Calculated properties

* KVF3 (No. 194): r2SCAN V/N 15.1 Å3/atom [expt.: KVF3 (Pm-3m): volume = 14.10 Å³/atom (diffraction)]
* LiAlSi2O6 (No. 1): PBE V/N 15.5 Å3/atom [expt.: LiAlSi2O6 (C2/c): volume = 9.71 Å³/atom (293 K, diffraction)]
* CsLuCdTe3 (No. 63): r2SCAN V/N 37.5 Å3/atom [expt.: volume = 36.40 Å³/atom (293 K, diffraction)]
* Ti3C2 (C2/m): r2SCAN V/N 12.1 Å3/atom
* YMgAl4 (No. 186): r2SCAN V/N 19.3 Å3/atom
* Ni3CoO4 (No. 221): r2SCAN V/N 9.1 Å3/atom
* Nowotny–Juza LiZnN: PBE V/N 9.9 Å3/atom [expt.: volume = 9.67 Å³/atom (diffraction)]
* AgVF7 (No. 74): r2SCAN+U V/N 15.6 Å3/atom
* RaAc2S4 (No. 122): r2SCAN V/N 28.3 Å3/atom
* cassiterite (SnO2): r2SCAN V/N 12.1 Å3/atom [expt.: volume = 11.92 Å³/atom (diffraction)]
* Cs2BaEuCl6 (No. 225): r2SCAN V/N 39.1 Å3/atom
* Y3CoNi2Ga3 (No. 189), spin-unpolarized: r2SCAN V/N 17.6 Å3/atom
* RbAuI2 (No. 10): HSE06 V/N 51.5 Å3/atom
* U2Si (No. 12): r2SCAN V/N 19.5 Å3/atom
* Li5Mg4Hg (C2/m): r2SCAN V/N 19.7 Å3/atom
* Na2Se3 (Cmc21): r2SCAN+rVV10 V/N 24.1 Å3/atom
* KCu3Te3 (No. 63): r2SCAN+rVV10 V/N 26.8 Å3/atom
* BeAl2C2 (P63/mmc): PBE V/N 10.3 Å3/atom
* LiTiMnH6 (No. 216): r2SCAN V/N 6.2 Å3/atom
* Na3YBr6 (No. 14): r2SCAN V/N 29.6 Å3/atom
* Ba2AuBi (No. 225): PBE V/N 36.8 Å3/atom
* Fe2Mo3O12 (No. 6): r2SCAN+U V/N 20.0 Å3/atom
* Dy2SiTe (No. 194): r2SCAN V/N 27.5 Å3/atom
* zircon-type YAsO4: r2SCAN V/N 13.1 Å3/atom [expt.: volume = 12.40 Å³/atom (diffraction)]
* NaNiFeO3 (No. 11): r2SCAN+U V/N 10.1 Å3/atom
* Co2I3Cl (No. 5): r2SCAN+rVV10 V/N 32.7 Å3/atom
* Mg2Rh3Pt (P4/mmm): r2SCAN V/N 14.7 Å3/atom
* CaPd2P2 (No. 139): r2SCAN V/N 16.7 Å3/atom
* RbLu2F7 (No. 74): r2SCAN+rVV10 V/N 15.1 Å3/atom
* Al2TeS2 (No. 109): r2SCAN+rVV10 V/N 25.2 Å3/atom
* NaAlH2 (C2/m): r2SCAN V/N 17.8 Å3/atom
* Nb2MoB2 (No. 127): r2SCAN V/N 12.2 Å3/atom